CdGeO3 (C2/c): theory against experiment

Volume. Calculations give 12.85 Å³/atom with r2SCAN+rVV10, 13.69 Å³/atom with PBE, 13.65 Å³/atom with MACE-MPA-0 (machine-learned potential), 13.19 Å³/atom with HSE06, 13.01 Å³/atom with PBEsol and 13.02 Å³/atom with r²SCAN. Measurements give 12.98 Å³/atom (diffraction) and 13.41 Å³/atom (diffraction).

Density. Calculations give 6.03 g/cm³ with r2SCAN+rVV10, 5.94 g/cm³ with r²SCAN, 5.86 g/cm³ with HSE06 and 5.65 g/cm³ with PBE. In the lab it is 5.7 g/cm³ (diopside type, direct density measurement).